Simulation summary

Formula; Space group; System; Functional; Remark; Result; observed
LaYRu4; F-43m; neutral Ru-on-Y antisite, 24-atom cell, from the pure elements; r2SCAN+SOC; -; defect formation enthalpy ΔH_f 3.56 eV; -
La4Ni3PtSn2; Cm; -; vdW-DF-cx; doubtful: it includes the strain energy of another functional's geometry; energy relative to the composition-weighted average of La2Ni2Sn and La2Pt2Sn in their Cmmm forms -4.018 meV atom⁻¹; -
HgS (mercury(II) sulfide); #31; -; MVS; -; 50th-percentile optical transition energy 5.167 eV; -
Ti4C3O (11-20) surface; #166; 6.1-Å-thick slab; r2SCAN meta-GGA; -; "mean distance to the closest neighbouring atom 2.009 Å; distance between the top and bottom atomic planes of the slab 4.635 Å; shortest interatomic distance 1.960 Å"; -
AgBO2; C2/m; neutral O vacancy (site 1 of 2), 32-atom cell; ωB97X; -; "computed largest gap near E_F 6.999 eV; computed electronic gap between occupied and empty levels 6.999 eV"; -
InMoO4F; C2/m; P substituting for O (site 3 of 3), 1 in 16; DFT (PBEsol); doubtful; computed largest gap near E_F 1.262 eV; -
Mg3PtAl3Ge2; P-62m; -; DFT (PBEsol); doubtful; electronic density of states near the Fermi level (within about 0.4 eV) 0.231 states/eV per atom; -
VTaSnS6; #8; ultrathin sheet, 1-layer; r2SCAN+D3(BJ); -; E_f -0.89 eV atom⁻¹; -
ZnPt2Rh (10-10) surface; #166; 7.9-Å-thick slab; r2SCAN meta-GGA; -; "electronic density of states near the Fermi level (within about 0.2 eV) 0.925 states/eV per atom; largest local spin magnetic moment μ_spin 1.147 μ_B"; -
AlAu8; #12; neutral gold vacancy defect (site 1 of 3), 27-site supercell; DFT (PBEsol); -; electronic density of states near the Fermi level (within about 0.4 eV) 0.321 states/eV per atom; -
PdSiSe3; #12; -; rev-vdW-DF2; -; m_e* 0.33 m_0; -
stannite-type HgCu2SiTe4; -; substitutional molybdenum impurity at the mercury site, 1/4 substitution; DFT (PBEsol); doubtful: the moment doesn't fit the electron count, so bands are partly filled on this k-mesh; "total spin magnetic moment of the cell 1.79 μ_B; largest local spin magnetic moment μ_spin 1.099 μ_B"; -
Rb4SSe; #123; neutral sulfur vacancy defect, vs. pure elements, 48 atoms/cell; SevenNet-l3i5+D3(BJ) (machine-learned potential); -; defect formation enthalpy ΔH_f 2.50 eV; -
Ti3Sc5N8; #166; -; HSE06 hybrid DFT; -; "C33 521.5 GPa; C44 195.6 GPa; Hill-averaged Poisson ratio 0.189"; -
Al3Sc2La (110) surface; #123; 4.9-Å-thick slab; r2SCAN+SOC; -; E_surf 1.10 J/m^2; -
Sr3Al2Ge2; Immm; -; HISS; -; electronic density of states near the Fermi level (within about 0.2 eV) 0.217 states/eV per atom; -
H4CdCN2OCl2; #2; substitutional tellurium impurity at the chlorine site (2-fold site), 1/8 substitution; r2SCAN+rVV10; -; "total spin magnetic moment of the cell 1 μ_B; largest local spin magnetic moment μ_spin 0.386 μ_B"; -
PdSrSi3 (100) surface; #107; 10.7-Å-thick slab; HSEsol; -; work function φ 3.80 eV; -
Ge7S3Se2Te2; #8; neutral selenium on the tellurium site (site 2 of 2), 42-site supercell; r2SCAN meta-GGA; -; "computed largest gap near E_F 0.335 eV; computed electronic gap between occupied and empty levels 0.335 eV"; -
Al4Zn3La2Mg; #21; substitutional gallium impurity at the aluminum site (site 1 of 3), 1/12 substitution; WC; doubtful: it includes the strain energy of another functional's geometry; substitutional energy -0.09 eV; -
Zr5Ti2N7; I4/mmm; -; r2SCAN meta-GGA; -; electronic density of states near the Fermi level (within about 0.4 eV) 0.386 states/eV per atom; -
GeSe (germanium(II) selenide); #166; ultrathin sheet, N = 3 layers; TPSS; doubtful; E_vac − E_VBM 3.92 eV; GeSe (orthorhombic layered, Pnma): ionisation energy 5.48 eV (XPS)
In2Al2BN2As3; #6; -; DFT (PBEsol); -; "average nearest-neighbor distance for indium atoms 2.302 Å; average nearest-neighbor distance for aluminum atoms 2.046 Å"; -
NiPt2CoFe2 (110) surface; #99; 5.6-Å-thick slab; PET-OMat-S (machine-learned potential); -; E_surf 2.19 J/m^2; -
Te; Pm-3m; (001) surface, 16.2 Å film; r2SCAN meta-GGA; -; electronic density of states near the Fermi level (within about 0.2 eV) 0.608 states/eV per atom; -
Al2PdTi3; -; (100)-oriented film, approximately 10 Å in thickness, {110}-oriented in the parent tetragonal frame, gallium in place of the outermost aluminum; PBEsol+DMFT; -; "largest persistent d-electron local moment in the paramagnet 0.621 μ_B; largest instantaneous d-electron local moment 1.753 μ_B; m*/m_band 1.470"; -
ZnPdZrMg (110) surface; #216; 4.6-Å-thick slab; r2SCAN+SOC; -; work function φ 3.88 eV; -
LiC2HO2 (010) surface; #2; 9.4-Å-thick slab; HISS; -; computed lowest direct bandgap 5.365 eV; -
Mn2Fe; C2/m; (100) surface, 17.3 Å film; HISS; doubtful: it includes the strain energy of another functional's geometry; E_surf 2.90 J/m^2; -
Mn2VZrHf2Si4; #8; -; r2SCAN meta-GGA; -; "theoretical density 7.876 g cm⁻³; mean distance to the closest neighbouring atom 2.429 Å; a-axis length 9.559 Å; cell parameter along the b axis 3.908 Å; unit-cell parameter c 9.284 Å; β (conventional cell) 118.7 °"; -
UCu2P2; P-3m1; (11-20) surface, 5.8 Å film; DFT (PBEsol); doubtful; "electronic density of states near the Fermi level (within about 0.2 eV) 0.993 states/eV per atom; largest local spin magnetic moment μ_spin 1.996 μ_B"; -
Sr2SbSnP (010) surface; #11; 13.2-Å-thick slab; HSE06 hybrid DFT; -; computed energy band gap 0.72 eV; -